DFT results

PBE+D3(BJ) predicts that rock-salt NaBr [Fm-3m] (+2.4% biaxial strain in the (001) plane, other dimensions held) has a calculated band gap of 4.11 eV. As measured, unstrained NaBr (Fm-3m) has a band gap of 7.1 eV.

PET-OMAD-S (machine-learned potential) predicts that LiNi2Sn [Fm-3m] (+2% biaxial strain in the (110) plane, other dimensions held) has an energy relative to the unstrained cell of 8.331 meV/atom and a mean in-plane stress, positive in tension of 4.906 GPa.

AM05 gives Si4Ge3C [P-43m] a density of states at the Fermi level of 0.046 states/eV per atom.

PBE+U+D3(BJ) gives AgAu₃O₂ [R3̄m] a mean electron effective mass of 0.86 m_e.

DFT (PBEsol) gives YAlO₃ (yttrium monoaluminate) [Imma] (-0.75% uniaxial strain parallel to [001]) a lowest optical phonon at the zone centre (negative if imaginary) of 117.3 cm⁻¹, a mean electronic relative permittivity of 4.253 and a long-wavelength refractive index (mean over directions) of 2.062. In experiments on unstrained YAlO3 (Pnma), the refractive index is 1.95. In experiments on unstrained YAlO3 (orthorhombic distorted perovskite (Pbnm), Pnma), the electronic permittivity is 3.625 (single crystal, along b, 300 K, spectroscopic ellipsometry).

DFT (PBEsol) predicts that VTi₃Si₄ [Pmmm] has a density of 4.630 g/cm³, a mean distance to the nearest neighbour of 2.557 Å, a lattice constant a of 3.502 Å, a lattice constant b of 4.177 Å, a lattice constant c of 7.525 Å and a mean distance from the V site to its 12 nearest neighbours of 2.686 Å.

PET-OMAD-S (machine-learned potential) gives PbMgSeTe [P3m1] a volume of 34.4 Å³/atom.

SevenNet-0 (machine-learned potential) gives PdNi₃Ag₂Sn₂ [Pm] a volume of 15.6 Å³/atom.

DFT (PBE) predicts that Li2NiSn2 [I41/amd] has a lattice constant a of 4.408 Å and a lattice constant c of 18.87 Å.

HSE06 hybrid DFT predicts that TiCu3O4 [P2/m] (at 1.5 GPa) has a largest spin moment on one atom of 0.725 μB.

DFT (PBE) predicts that SrC₂N₂S₂ [C2/c] (-2.4% strain along the [010] axis, no transverse cell relaxation) has an energy relative to the unstrained cell of 1.632 meV/atom and a uniaxial stress, positive in tension of -1.115 GPa.

r2SCAN meta-GGA gives Au₄In₇Sb [Amm2] a volume of 24.1 Å³/atom.

TPSS predicts that NbWCN [Pmma] has a volume of 10.6 Å³/atom.

PBE+D3(BJ) predicts that InAl₂As₃ [P3m1] (+2.4% uniaxial strain parallel to [0001]) has a volume of 25.1 Å³/atom.

DFT (PBEsol) gives MoSi [Cmmm] a density of states within about 0.2 eV of the Fermi level of 0.759 states/eV per atom and a mean Fermi velocity of 6.147 10⁵ m/s.

DFT (PBE) gives monoclinic disodium carbonate a calculated band gap of 3.86 eV.

PET-MAD-S 1.6 (machine-learned potential) predicts that WMoO₆ [Imma] (+3% (001) biaxial strain) has an energy relative to the unstrained cell of 28.88 meV/atom and a mean in-plane stress, positive in tension of 10.95 GPa.

SevenNet-l3i5 (machine-learned potential) predicts that ZrSnS₄ [Pc] has a bulk modulus of 52 GPa.

revPBE gives Hf₃Nb₃Al₂C₄ [P3̄m1] a calculated band gap of 0.00 eV.

r2SCAN meta-GGA gives pyrochlore La2Ti2O7 [Fd-3m] (+1% biaxial strain in the (001) plane) (remark: without LO-TO splitting) a highest zone-center phonon frequency of 714 cm-1.

PET-MAD-S 1.6+D3(BJ) (machine-learned potential) gives LaAlO₃ (lanthanum aluminium oxide) [I4/mcm] (+3% (001) biaxial strain) a volume of 11.1 Å³/atom. As measured, unstrained LaAlO3 (Pm-3m) has a volume of 11.11 Å³/atom (diffraction).

DFT (PBEsol) gives CuPbO₂ [P4mm] (pressure: 3 GPa) (remark: doubtful) a lattice constant c of 3.625 Å.

CHGNet 0.3.0 (machine-learned potential) gives BiMn₂ScO₆ [R3] (remark: without LO-TO splitting) a highest zone-center phonon frequency of 492 cm-1.

DFT (PBE) gives antifluorite dirubidium telluride a shear modulus (Hill average) of 5.51 GPa, a Young's modulus (Hill average) of 14.24 GPa, an elastic constant C11 of 19.69 GPa, an elastic constant C12 of 7.32 GPa and an elastic constant C44 of 5.10 GPa.

DFT (PBEsol) predicts that Ba₄Ta₂O₉ [P6₃/m] (+2.4% (0001) biaxial strain) has a lattice constant a of 6.192 Å, a lattice constant c of 16.00 Å, a density of 6.597 g/cm³, a mean distance to the nearest neighbour of 2.151 Å, a shortest distance from Ba to its first shell of neighbours of 2.621 Å and a longest distance from Ba to its first shell of neighbours of 3.493 Å. Experimentally, unstrained Ba4Ta2O9 (P63/m) has a = 6.189, c = 16.128 Å (diffraction).

DFT (PBE) predicts that InAl3O6 [R-3] has a calculated band gap of 3.58 eV.

DFT-LDA predicts that cubic calcium difluoride has a calculated band gap of 7.08 eV. Experimentally, it has a band gap of 12.0 eV (fluorite).

DFT-LDA gives MnSnBi [Fmmm] (-2.25% equibiaxial strain in (010), other strain components zero) a density of states within about 0.2 eV of the Fermi level of 0.592 states/eV per atom, a spin polarisation near the Fermi level of -4.92 %, a largest spin moment on one atom of 3.127 μB, an energy relative to the unstrained cell of 10.96 meV/atom and a mean in-plane stress, positive in tension of -3.848 GPa.

DFT (PBEsol) predicts that Fe₂PF [R3̄m] (remark: doubtful: the cell's symmetry or starting geometry may have kept it from a lower structure) has a density of states within about 0.2 eV of the Fermi level of 0.989 states/eV per atom, a mean Fermi velocity of 1.536 10⁵ m/s, a spin polarisation near the Fermi level of -53.47 % and a largest spin moment on one atom of 1.308 μB.

DFT-LDA predicts that ScInGa₂O₆ [R3] (remark: doubtful) has a hole mass (harmonic mean over directions) of 1.899 m_e.

DFT-LDA gives Zn₂SeTe [P3m1] (+2% uniaxial strain parallel to [0001]) a lowest optical phonon at the zone centre (negative if imaginary) of 45.77 cm⁻¹.

DFT (PBEsol) gives CoCuAl₃ [P3m1] a density of states within about 0.2 eV of the Fermi level of 0.275 states/eV per atom, a Drude plasma energy (mean over directions) of 4.734 eV, a Drude plasma energy (in the basal plane) of 5.127 eV, a Drude plasma energy (along c) of 3.831 eV, a resistivity times mean free path, ρλ (mean over directions) of 15.32 10⁻¹⁶ Ω m² and a resistivity times mean free path, ρλ (in the basal plane) of 12.96 10⁻¹⁶ Ω m².